Calculated properties

DFT-r2SCAN predicts that the (110) surface plane of C2Hf4N3Nb [I4mm] (9.0 Å film) has a theoretical Eg of 0.00 eV.

HISS gives the (100) surface plane of K2CdCl4 (potassium cadmium chloride) [C2/m] (11.5 Å film) a theoretical Eg of 5.75 eV.

DFT-HSE06 gives the (11-20) surface plane of Co-Ag-Cu compound CoAg3Cu2 [P3m1] (6.8 Å film) a theoretical Eg of 0.00 eV.

As measured, bulk O2Pb (β, P42/mnm) has an optical gap of 1.7 eV. DFT-HSE06 gives the (110) surface plane of pyrite-type O2Pb (3.8 Å film) a theoretical Eg of 1.94 eV.

In the lab, bulk Ni2SnTi (Heusler, Fm-3m) shows a band gap of 0 eV (a metal, no gap). N12 predicts that the (110) surface plane of L21 Ni2SnTi (6.4 Å film) has a theoretical Eg of 0.00 eV.

DFT-HSE06 gives La2PdAgGe2 (lanthanum palladium silver germanide) [P-6m2] a theoretical Eg of 0.00 eV.

HSE03 predicts that a (110)-oriented slab of Ir-Co-Cu-Al compound IrCoCuAl (about 8 Å thick, with Ni for the outermost Al) has a theoretical Eg of 0.00 eV.

Experimentally, CoTe2 (Pnnm) has a band gap of 0 eV (a metal, no gap). HSE12s gives CoTe2 (cobalt telluride) [C2/m] a theoretical Eg of 0.00 eV.